First-principles data

r2SCAN run on ilmenite-type CuVO3 (space group R-3, rhombohedral) finished: a = 4.936 Å, c lattice constant = 14.07 Å
r2SCAN run on rhombohedral RhPt4 (10-11) (space group R-3m, rhombohedral), thickness t = 4.8 Å finished: average nearest-neighbor distance = 2.559 Å, vertical distance between the film's topmost and bottommost nuclei = 3.390 Å, smallest interatomic separation = 2.531 Å
r²SCAN+rVV10 run on monoclinic PbSnSTe (010) (space group Cm, monoclinic), thickness t = 10.7 Å finished: E_surf = 0.45 J/m^2
r²SCAN+rVV10 run on tetragonal silica (space group I-42d, tetragonal), cadmium incorporated on the silicon sublattice, 1 out of 16 finished: ΔE_sub = 11.31 eV
r2SCAN run on tetragonal Pb2HfNbO6 (space group I4mm, tetragonal), neutral vacant oxygen site (site 3 of 3), 30-atom simulation cell finished: electronic DOS in a window of about ±0.4 eV centered on the Fermi energy = 0.337 states/eV per atom
r2SCAN run on PbNbF6 (space group Fm-3m), V substituting for Nb, 1 in 4 finished: electronic DOS in a window of about ±0.4 eV centered on the Fermi energy = 0.227 states/eV per atom, spin polarization near E_F = 99.61 %, total magnetization of the cell = 4 μB, highest spin moment of any atom = 1.538 μB
r²SCAN-L run on triclinic Nb2AgF12 (space group P-1, triclinic), 2D slab, layer count 2 finished: electronic DOS in a window of about ±0.2 eV centered on the Fermi energy = 0.376 states/eV per atom
HSE06 run on rhombohedral ThCdNAs (space group R-3m, rhombohedral), carbon incorporated on the nitrogen sublattice, 1 out of 8 finished: calculated largest E_g near the Fermi energy = 1.120 eV, calculated energy gap between occupied and unoccupied states = 0.000 eV
TM run on BaPdCu5P2 (space group P4/mmm) finished: electronic DOS in a window of about ±0.4 eV centered on the Fermi energy = 0.358 states/eV per atom
HSE06 run on tetragonal Hf2MoSi2 (space group P4/mbm, tetragonal) finished: electronic DOS in a window of about ±0.4 eV centered on the Fermi energy = 0.257 states/eV per atom, stiffness matrix element C11 = 203.8 GPa, stiffness matrix element C12 = 269.0 GPa, stiffness matrix element C13 = 112.2 GPa, stiffness matrix element C33 = 283.1 GPa, stiffness matrix element C44 = 151.1 GPa
PET-OMat-S (machine-learned potential) run on Ti5MoSi4 (space group P4/m) finished: bulk modulus B_0 = 155 GPa
optPBE-vdW run on rhombohedral Cu2CoTi3S8 (space group R-3m, rhombohedral), arsenic incorporated on the sulfur sublattice (next to 1 Cu and 3 Ti), 1 out of 16 (remark: doubtful: it includes the strain energy of another functional's geometry) finished: ΔE_sub = 1.98 eV
HSE06 run on hexagonal Ni6Ge2Si (10-10) (space group P-62m, hexagonal), thickness t = 22.2 Å finished: calculated band-gap energy = 0.00 eV
SevenNet-0+D3(BJ) (machine-learned potential) run on orthorhombic In2Ga2Al3Sb7 (space group Imm2, orthorhombic), cadmium incorporated on the aluminum sublattice (site 1 of 2), 1 out of 6 finished: ΔE_sub = 0.19 eV
HSE06 run on Ti3Ni3GeSi2, thin film exposing the (10-10) face, thickness ≈ 10 Å, indices referred to the ordered cell finished: electronic DOS in a window of about ±0.2 eV centered on the Fermi energy = 0.351 states/eV per atom
PBEsol run on monoclinic Cs2NaVO4 (010) (space group P21/m, monoclinic), thickness t = 6.1 Å finished: calculated band-gap energy = 3.72 eV
r2SCAN run on rhombohedral NaAl23N24 (space group R3, rhombohedral) finished: calculated largest E_g near the Fermi energy = 3.791 eV, calculated energy gap between occupied and unoccupied states = 0.000 eV
PBEsol run on trigonal CaAu2AgAl2 (space group P-3m1, trigonal) finished: bulk modulus B_0 = 73 GPa
r²SCAN+SOC run on rhombohedral Sn5Si2Ge7 (space group R3m, rhombohedral), neutral vacant germanium site (site 2 of 7), 42-atom simulation cell (remark: doubtful: a label or description may not fit the structure that was computed) finished: electronic DOS in a window of about ±0.4 eV centered on the Fermi energy = 0.184 states/eV per atom
HSE06 run on tetragonal Ba2InO3F (100) (space group P4/nmm, tetragonal), thickness t = 8.3 Å finished: calculated band-gap energy = 2.84 eV [experiment: bulk Ba2InO3F (P4/nmm): band gap = 4.28 eV (powder, diffuse reflectance)]
HSE06 run on rhombohedral LaAuGa2 (space group R-3m, rhombohedral), indium incorporated on the gallium sublattice, 1 out of 16 finished: electronic DOS in a window of about ±0.4 eV centered on the Fermi energy = 0.374 states/eV per atom
BLYP run on monoclinic Co2Pt (space group C2/m, monoclinic) finished: magnetic moment per atom = 1.24 μ_B/atom
PBEsol run on orthorhombic CsCNSe (space group Pnma, orthorhombic) (remark: doubtful) finished: hole effective mass (harmonic mean over directions) = 2.335 m_e
HSE06 run on orthorhombic Sn2CN2O (space group Pccn, orthorhombic), chlorine incorporated on the oxygen sublattice, 1 out of 8 finished: ΔE_sub = 2.77 eV
PBEsol run on MgRhZn (space group I4mm), Ga substituting for Zn, 1 in 9 finished: electronic DOS in a window of about ±0.4 eV centered on the Fermi energy = 0.298 states/eV per atom
r²SCAN+rVV10 run on Sn2SSe (space group R3m), neutral Sn vacancy (next to 3 Se), 28-atom cell finished: average outward relaxation of the first-neighbor shell around the defect = 0.145 Å, maximum displacement of a host atom from its unrelaxed position = 1.609 Å
r²SCAN+SOC run on tetragonal MoCu (110) (space group P4/mmm, tetragonal), thickness t = 9.0 Å finished: electronic DOS in a window of about ±0.2 eV centered on the Fermi energy = 1.137 states/eV per atom
r²SCAN+D4 run on rhombohedral LuBiO3 (11-20) (space group R3c, rhombohedral), thickness t = 11.8 Å finished: electron affinity = 3.06 eV
LDA run on Hf6RuAl2 (space group P-62m), neutral Ru-on-Hf antisite (13-fold site), 27-atom cell, from the pure elements (remark: doubtful: it includes the strain energy of another functional's geometry) finished: defect formation energy = 0.78 eV
r2SCAN run on Ca4Co4B3C (space group I4mm) finished: heat of formation = -0.27 eV/atom
PBEsol run on monoclinic HfZrAs2S2 (space group C2, monoclinic), neutral hydrogen at an interstitial site, 30-atom simulation cell, with respect to the elemental phases finished: defect formation energy = 0.58 eV
r2SCAN run on orthorhombic BaCaSi (010) (space group Pnma, orthorhombic), thickness t = 12.5 Å finished: E_surf = 0.73 J/m^2